Simulation summary

According to DFT (PBEsol), MgBi2O6 (C2/m) (remark: without LO-TO splitting) has a highest Γ-point phonon frequency of 672 1/cm. According to HISS, In2SbN (P-4m2) has a DOS near EF (about ±0.4 eV) of 0.393 states/eV per atom. According to r²SCAN+D3(BJ)-ATM, In3GaSe4 (R3m) has a cell volume per atom of 28.5 Å^3/atom. At the DFT (PBEsol) level, MgTi2B6 (P6/mmm) (remark: without LO-TO splitting) shows a highest Γ-point phonon frequency of 914 1/cm. According to r²SCAN+D3(BJ), Au2AsPO8 (C2) has a lowest zone-centre optic mode frequency (negative when imaginary) of 90.59 1/cm, an average high-frequency dielectric constant of 4.020 and a zero-frequency electronic refractive index (directional average) of 2.005. At the r2SCAN meta-GGA level, tetragonal GeO2 (remark: without LO-TO splitting) shows a highest Γ-point phonon frequency of 853 1/cm. In the lab, it shows a highest zone-centre phonon of 870 cm⁻¹ (rutile, single crystal, nonpolarized backscattering Raman). According to r²SCAN+rVV10, HfSnPt2Se8 (P2/m) (remark: doubtful: it includes the strain energy of another functional's geometry) has an E_form of -0.69 eV atom⁻¹. At the evGW@r²SCAN level, ZnIn2ZrN4 (I-4) (with the lattice vectors of ZnSc2ZrN4) shows a computed band gap of 2.69 eV. At the HSE06 hybrid DFT level, InGa2N2As (P3m1) (pressurized to 5 GPa) shows a cell volume per atom of 15.6 Å^3/atom. According to r2SCAN meta-GGA, TaNb2MoP4 (P3m1) has an E_form of -0.97 eV atom⁻¹. At the r2SCAN meta-GGA level, B-V2O5 ((010) biaxial strain, ε∥ = +4.5%, ε⊥ = 0) shows a lowest zone-centre optic mode frequency (negative when imaginary) of -58.48 1/cm, an average high-frequency dielectric constant of 7.223 and a zero-frequency electronic refractive index (directional average) of 2.688. Experimentally, unstrained V2O5 (Pmmn) has an electronic permittivity of 4 and a refractive index of 2.42. According to r2SCAN meta-GGA, WPt2Cu (P4/mmm) (+1.5% isotropic strain within the (100) plane) has a cell volume per atom of 14.6 Å^3/atom. At the r2SCAN meta-GGA level, Ga2Se3 (I41md) (-1.2% isotropic strain within the (001) plane) shows a lowest zone-centre optic mode frequency (negative when imaginary) of 50.54 1/cm, an average high-frequency dielectric constant of 5.536, a zero-frequency electronic refractive index (directional average) of 2.353 and an optical birefringence (extraordinary minus ordinary) of -0.058. Experimentally, unstrained Ga2Se3 (F-43m) has a refractive index of 2.7 (Wemple-DiDomenico fit to the index from reflectance below the gap). Experimentally, unstrained Ga2Se3 (phase not stated) has an electronic permittivity of 8.9. According to DFT-LDA, Pd3NiSi2 (P-4m2) (remark: doubtful) has a DOS near EF (about ±0.2 eV) of 0.542 states/eV per atom. According to PET-OMat-S (machine-learned potential), wurtzite BeTe (P63mc) (+1.5% biaxial strain in the (11-20) plane) has an elastic strain energy of 3.948 meV atom⁻¹ and an avg. in-plane stress (+ = tension) of 1.835 GPa. According to DFT (PBEsol), LaFeGe (I41md) (remark: not the ground state) has a bulk modulus B of 83 GPa. According to DFT-LDA, Zr4AuInN2 (P-6m2) has a DOS near EF (about ±0.2 eV) of 0.539 states/eV per atom. According to r2SCAN meta-GGA, Y2HfO3 (I4/mmm) has an out-of-plane (c-axis) ρλ product of 43.19 10⁻¹⁶ Ω m². According to vdW-DF3-opt2, CaCdAl8O14 (C2) (uniaxial [010] strain of +0.75%) has a computed band gap of 3.26 eV. At the DFT (PBEsol) level, RbBe4As3 (P4/mmm) shows a bulk modulus B of 49 GPa. According to r²SCAN50, SC16 GaAs (Pa-3) (uniaxial [001] strain of +1%) has an elastic strain energy of 1.093 meV atom⁻¹ and a uniaxial stress (tension positive) of 1.591 GPa. According to PET-OMat-S (machine-learned potential), ZrWIr6 (P4/mmm) (remark: without LO-TO splitting) has a highest Γ-point phonon frequency of 216 1/cm. At the GAM level, In5AlP4Sb2 (P3m1) (uniaxial [1-100] strain of -0.75%) shows a lowest zone-centre optic mode frequency (negative when imaginary) of 26.18 1/cm. At the HSE06 hybrid DFT level, RuB (P-6m2) (-1% isotropic strain within the (10-10) plane) shows a computed band gap of 0.00 eV. At the r2SCAN meta-GGA level, InGaAl2N4 (R-3m) (uniaxial [0001] strain of -3%) shows a lowest zone-centre optic mode frequency (negative when imaginary) of 124.4 1/cm, a mean phonon thermal conductivity κph at a temperature of 300 K of 13.27 W/mK, a lattice contribution to the thermal conductivity normal to the c axis at 300 K of 14.12 W/mK, a κL along the c axis at 300 K of 11.58 W/mK and a direction-averaged lattice contribution to the thermal conductivity at 300 K with every element isotopically pure of 13.32 W/mK. According to r2SCAN meta-GGA, ordered In0.8Al0.2N (R3m) has a cell volume per atom of 14.5 Å^3/atom. According to DFT (PBEsol), MgCd2Zn2O5 (Imm2) (remark: without LO-TO splitting) has a highest Γ-point phonon frequency of 559 1/cm. At the SevenNet-0 (machine-learned potential) level, Ti3Ir2AuGa2Al (Amm2) shows a bulk modulus B of 142 GPa. At the HSE06 hybrid DFT level, LaCr2Si2C (P4/mmm) (+1% uniaxial strain along [001]) shows a cell volume per atom of 14.3 Å^3/atom. According to AM05, Zn5S2Se2Te (R3m) has an E_form of -0.61 eV atom⁻¹. At the DFT (PBEsol) level, AgTlI2 (I4/mcm) (at 2 GPa) (remark: without LO-TO splitting) shows a highest Γ-point phonon frequency of 147 1/cm. At the r2SCAN meta-GGA level, ordered Mg0.25Cd0.75Se (P-43m) shows an E_form of -0.93 eV atom⁻¹.